DFT results

We ran MACE-MPA-0 (machine-learned potential) on TaNbTi (space group Imma) and found that its Voigt–Reuss–Hill shear modulus is 33.03 GPa, its Young's modulus (Voigt–Reuss–Hill average) is 92.31 GPa, its Voigt-Reuss-Hill Poisson ratio ν_VRH is 0.397, its polycrystalline P-wave velocity is 4.421 km s⁻¹, its aggregate shear-wave velocity VS is 1.825 km s⁻¹ and its θD^el is 234.8 K. When TaNbTi (alloy, Im-3m) is measured, the Debye temperature is 222 K (calorimetric, T³ term of normal-state heat capacity).
We ran EAM (force field) on Pt8NiAu (space group P4/m) and found that its Voigt–Reuss–Hill shear modulus is 62.50 GPa, its Young's modulus (Voigt–Reuss–Hill average) is 174.1 GPa, its frequency of the highest optical mode at Γ in the computed cell is 188.1 cm-1, its ΔE_mix vs. I4/m Pt4Au and I4/m Pt4Ni is 4.274 meV/atom, its Voigt-Reuss-Hill Poisson ratio ν_VRH is 0.393 and its polycrystalline P-wave velocity is 4.164 km s⁻¹.
We ran PET-OMat-S (machine-learned potential) on Co2RuSi2 (space group I4/mmm) and found that its Voigt–Reuss–Hill shear modulus is 32.38 GPa, its Young's modulus (Voigt–Reuss–Hill average) is 92.09 GPa, its elastic tensor component C11 is 216.0 GPa, its elastic tensor component C12 is 191.6 GPa, its elastic tensor component C13 is 165.9 GPa and its elastic tensor component C33 is 304.7 GPa.
When CdHfZn4 (space group P6/mmm) is calculated with PET-OMAD-S (machine-learned potential), the Voigt–Reuss–Hill shear modulus is 37.94 GPa, the Young's modulus (Voigt–Reuss–Hill average) is 99.72 GPa, the elastic tensor component C11 is 175.4 GPa, the elastic tensor component C12 is 56.22 GPa, the elastic tensor component C13 is 48.49 GPa and the elastic tensor component C33 is 150.1 GPa.
When KNa2VO4 (space group I-42m) is calculated with PET-MAD-S 1.6 (machine-learned potential), the Voigt–Reuss–Hill shear modulus is 20.23 GPa, the Young's modulus (Voigt–Reuss–Hill average) is 52.97 GPa, the elastic tensor component C11 is 107.6 GPa, the elastic tensor component C12 is 23.79 GPa, the elastic tensor component C13 is 34.43 GPa and the elastic tensor component C33 is 46.21 GPa.
We ran PET-OMAD-S (machine-learned potential) on Ti2CuAl (space group Amm2) and found that its Voigt–Reuss–Hill shear modulus is 62.20 GPa, its Young's modulus (Voigt–Reuss–Hill average) is 158.4 GPa, its Voigt-Reuss-Hill Poisson ratio ν_VRH is 0.273, its polycrystalline P-wave velocity is 6.246 km s⁻¹, its aggregate shear-wave velocity VS is 3.491 km s⁻¹ and its θD^el is 467.6 K.
When HfRuRhIn (space group F-43m) is calculated with SevenNet-0 (machine-learned potential), the Voigt–Reuss–Hill shear modulus is 37.37 GPa, the Young's modulus (Voigt–Reuss–Hill average) is 105.2 GPa, the elastic tensor component C11 is 217.0 GPa, the elastic tensor component C12 is 177.0 GPa, the elastic tensor component C44 is 56.80 GPa and the Voigt-Reuss-Hill Poisson ratio ν_VRH is 0.408.
When Sn3Si11 (space group R3m) is calculated with PBEsol, the Voigt–Reuss–Hill shear modulus is 44.08 GPa, the Young's modulus (Voigt–Reuss–Hill average) is 110.8 GPa, the elastic tensor component C11 is 135.6 GPa, the elastic tensor component C12 is 49.22 GPa, the elastic tensor component C13 is 38.37 GPa and the elastic tensor component C33 is 159.6 GPa.
When PbSn4O9 (space group C2) is calculated with MACE-MPA-0 (machine-learned potential) (remark: doubtful: the cell is unstable against strain in DFT), the Voigt–Reuss–Hill shear modulus is 19.91 GPa, the Young's modulus (Voigt–Reuss–Hill average) is 54.91 GPa, the Voigt-Reuss-Hill Poisson ratio ν_VRH is 0.379, the polycrystalline P-wave velocity is 4.093 km s⁻¹, the aggregate shear-wave velocity VS is 1.809 km s⁻¹ and the θD^el is 240.7 K.
When ordered In0.2Al0.8P0.2As0.8 (space group Cm) is calculated with PET-OMAD-S (machine-learned potential), the Voigt–Reuss–Hill shear modulus is 34.36 GPa, the Young's modulus (Voigt–Reuss–Hill average) is 88.08 GPa, the Voigt-Reuss-Hill Poisson ratio ν_VRH is 0.282, the empirically predicted hardness HV is 5.189 GPa, the polycrystalline P-wave velocity is 5.354 km s⁻¹ and the aggregate shear-wave velocity VS is 2.952 km s⁻¹.
We ran PET-OMat-S (machine-learned potential) on Nb3Ru6Mn2Fe (space group Immm) and found that its Voigt–Reuss–Hill shear modulus is 86.94 GPa, its Young's modulus (Voigt–Reuss–Hill average) is 230.5 GPa, its frequency of the highest optical mode at Γ in the computed cell is 236.1 cm-1, its ΔE_mix vs. Fm-3m NbRu2Fe and Fm-3m NbRu2Mn is -0.465 meV/atom, its Voigt-Reuss-Hill Poisson ratio ν_VRH is 0.326 and its polycrystalline P-wave velocity is 5.881 km s⁻¹.
When Sc2MgO4 (space group R3m) is calculated with MACE-MPA-0 (machine-learned potential), the Voigt–Reuss–Hill shear modulus is 53.20 GPa, the Young's modulus (Voigt–Reuss–Hill average) is 140.8 GPa, the elastic tensor component C11 is 222.3 GPa, the elastic tensor component C12 is 137.9 GPa, the elastic tensor component C13 is 76.37 GPa and the elastic tensor component C33 is 188.2 GPa.
When MgLaSn (space group P4/nmm) is calculated with MACE-MPA-0 (machine-learned potential), the Voigt–Reuss–Hill shear modulus is 21.70 GPa, the Young's modulus (Voigt–Reuss–Hill average) is 57.07 GPa, the elastic tensor component C11 is 85.87 GPa, the elastic tensor component C12 is 32.52 GPa, the elastic tensor component C13 is 38.67 GPa and the elastic tensor component C33 is 71.21 GPa.
When Cu2IrHg (space group P4/mmm) is calculated with PET-OMAD-S (machine-learned potential), the Voigt–Reuss–Hill shear modulus is 59.85 GPa, the Young's modulus (Voigt–Reuss–Hill average) is 161.7 GPa, the elastic tensor component C11 is 243.2 GPa, the elastic tensor component C12 is 158.6 GPa, the elastic tensor component C13 is 155.3 GPa and the elastic tensor component C33 is 205.6 GPa.
We ran PET-OMAD-S (machine-learned potential) on HfSn2GeO8 (space group Cmmm) and found that its Voigt–Reuss–Hill shear modulus is 87.05 GPa, its Young's modulus (Voigt–Reuss–Hill average) is 228.3 GPa, its Voigt-Reuss-Hill Poisson ratio ν_VRH is 0.311, its polycrystalline P-wave velocity is 6.549 km s⁻¹, its aggregate shear-wave velocity VS is 3.429 km s⁻¹ and its θD^el is 505.6 K.
When YGa2AlN4 (space group Pmm2) is calculated with SevenNet-0 (machine-learned potential), the Voigt–Reuss–Hill shear modulus is 56.69 GPa, the Young's modulus (Voigt–Reuss–Hill average) is 150.0 GPa, the Voigt-Reuss-Hill Poisson ratio ν_VRH is 0.323, the polycrystalline P-wave velocity is 6.584 km s⁻¹, the aggregate shear-wave velocity VS is 3.368 km s⁻¹ and the θD^el is 478.6 K.
When Ag2TlBiCl6 (space group R3) is calculated with PBEsol, the Voigt–Reuss–Hill shear modulus is 4.28 GPa, the Young's modulus (Voigt–Reuss–Hill average) is 12.25 GPa, the elastic tensor component C11 is 36.57 GPa, the elastic tensor component C12 is 28.83 GPa, the elastic tensor component C13 is 25.45 GPa and the elastic tensor component C33 is 33.90 GPa.
We ran PET-MAD-S 1.6 (machine-learned potential) on BaLiCuSi (space group R3m) and found that its Voigt–Reuss–Hill shear modulus is 23.07 GPa, its Young's modulus (Voigt–Reuss–Hill average) is 58.17 GPa, its elastic tensor component C11 is 103.5 GPa, its elastic tensor component C12 is 18.01 GPa, its elastic tensor component C13 is 19.07 GPa and its elastic tensor component C33 is 57.72 GPa.
We ran PET-OMat-S (machine-learned potential) on ZrNb4 (space group C2/m) and found that its Voigt–Reuss–Hill shear modulus is 12.55 GPa, its Young's modulus (Voigt–Reuss–Hill average) is 36.55 GPa, its Voigt-Reuss-Hill Poisson ratio ν_VRH is 0.456, its polycrystalline P-wave velocity is 4.405 km s⁻¹, its aggregate shear-wave velocity VS is 1.249 km s⁻¹ and its θD^el is 158.6 K.
When ordered Cd0.25Hg0.5Zn0.25Te (space group Pmm2) is calculated with MACE-MPA-0 (machine-learned potential), the Voigt–Reuss–Hill shear modulus is 14.58 GPa, the Young's modulus (Voigt–Reuss–Hill average) is 38.59 GPa, the Voigt-Reuss-Hill Poisson ratio ν_VRH is 0.323, the polycrystalline P-wave velocity is 2.940 km s⁻¹, the aggregate shear-wave velocity VS is 1.503 km s⁻¹ and the θD^el is 153.2 K.
When Mo3IrAgAl3 (space group P3m1) is calculated with PET-OMAD-S (machine-learned potential), the Voigt–Reuss–Hill shear modulus is 56.69 GPa, the Young's modulus (Voigt–Reuss–Hill average) is 152.3 GPa, the elastic tensor component C11 is 256.3 GPa, the elastic tensor component C12 is 123.6 GPa, the elastic tensor component C13 is 106.1 GPa and the elastic tensor component C33 is 273.7 GPa.
We ran MACE-MPA-0 (machine-learned potential) on Hf3NbAl2 (space group P-3m1) and found that its Voigt–Reuss–Hill shear modulus is 68.08 GPa, its Young's modulus (Voigt–Reuss–Hill average) is 176.4 GPa, its elastic tensor component C11 is 241.3 GPa, its elastic tensor component C12 is 109.5 GPa, its elastic tensor component C13 is 83.14 GPa and its elastic tensor component C33 is 260.6 GPa.
When Sr2CdI6 (space group P-31m) is calculated with rVV10, the Voigt–Reuss–Hill shear modulus is 6.60 GPa, the Young's modulus (Voigt–Reuss–Hill average) is 17.31 GPa, the elastic tensor component C11 is 29.22 GPa, the elastic tensor component C12 is 10.21 GPa, the elastic tensor component C13 is 9.74 GPa and the elastic tensor component C33 is 20.95 GPa.
When ordered Rb0.75K0.25I2 (space group Cm) is calculated with r²SCAN, the Voigt–Reuss–Hill shear modulus is 2.57 GPa, the Young's modulus (Voigt–Reuss–Hill average) is 7.04 GPa, the Voigt-Reuss-Hill Poisson ratio ν_VRH is 0.369, the polycrystalline P-wave velocity is 1.863 km s⁻¹ and the aggregate shear-wave velocity VS is 0.849 km s⁻¹.
When ordered Ga0.8Al0.2P (space group I-4) is calculated with PET-OMAD-S (machine-learned potential), the Voigt–Reuss–Hill shear modulus is 44.38 GPa, the Young's modulus (Voigt–Reuss–Hill average) is 112.2 GPa, the elastic tensor component C11 is 129.3 GPa, the elastic tensor component C12 is 49.17 GPa, the elastic tensor component C13 is 59.45 GPa and the elastic tensor component C33 is 119.3 GPa.
When ordered BeHgS0.5Te1.5 (space group Pmm2) is calculated with PET-MAD-S 1.6 (machine-learned potential), the Voigt–Reuss–Hill shear modulus is 18.72 GPa, the Young's modulus (Voigt–Reuss–Hill average) is 50.07 GPa, the Voigt-Reuss-Hill Poisson ratio ν_VRH is 0.337, the polycrystalline P-wave velocity is 3.401 km s⁻¹, the aggregate shear-wave velocity VS is 1.685 km s⁻¹ and the θD^el is 189.5 K.
When Nb3Cu2 (space group I4/mmm) is calculated with SevenNet-l3i5 (machine-learned potential), the Voigt–Reuss–Hill shear modulus is 40.52 GPa, the Young's modulus (Voigt–Reuss–Hill average) is 112.8 GPa, the elastic tensor component C11 is 205.4 GPa, the elastic tensor component C12 is 160.6 GPa, the elastic tensor component C13 is 142.9 GPa and the elastic tensor component C33 is 257.2 GPa.
We ran PET-MAD-S 1.6 (machine-learned potential) on Na2LiOCl (space group P4/mmm) and found that its Voigt–Reuss–Hill shear modulus is 37.13 GPa, its Young's modulus (Voigt–Reuss–Hill average) is 86.35 GPa, its elastic tensor component C11 is 93.08 GPa, its elastic tensor component C12 is 13.55 GPa, its elastic tensor component C13 is 12.03 GPa and its elastic tensor component C33 is 125.7 GPa.
When InGa5Sb5As (space group P3m1) is calculated with PET-OMat-S+D3(BJ) (machine-learned potential), the Voigt–Reuss–Hill shear modulus is 26.45 GPa, the Young's modulus (Voigt–Reuss–Hill average) is 67.20 GPa, the elastic tensor component C11 is 87.40 GPa, the elastic tensor component C12 is 30.41 GPa, the elastic tensor component C13 is 26.33 GPa and the elastic tensor component C33 is 98.02 GPa.
We ran MACE-MPA-0 (machine-learned potential) on PbB2SiO6 (space group R-3) and found that its Voigt–Reuss–Hill shear modulus is 65.72 GPa, its Young's modulus (Voigt–Reuss–Hill average) is 171.0 GPa, its elastic tensor component C11 is 331.8 GPa, its elastic tensor component C12 is 83.57 GPa, its elastic tensor component C13 is 99.61 GPa and its elastic tensor component C33 is 147.7 GPa.
When CaZnGe (space group F-43m) is calculated with PET-MAD-S 1.6 (machine-learned potential), the Voigt–Reuss–Hill shear modulus is 24.29 GPa, the Young's modulus (Voigt–Reuss–Hill average) is 63.80 GPa, the elastic tensor component C11 is 102.4 GPa, the elastic tensor component C12 is 34.25 GPa, the elastic tensor component C44 is 19.31 GPa and the Voigt-Reuss-Hill Poisson ratio ν_VRH is 0.313.
When ordered In0.4Ga0.6As0.8P0.2 (space group I-4m2) is calculated with PET-MAD-S 1.6 (machine-learned potential), the Voigt–Reuss–Hill shear modulus is 35.16 GPa, the Young's modulus (Voigt–Reuss–Hill average) is 88.52 GPa, the elastic tensor component C11 is 113.8 GPa, the elastic tensor component C12 is 23.09 GPa, the elastic tensor component C13 is 45.24 GPa and the elastic tensor component C33 is 95.47 GPa.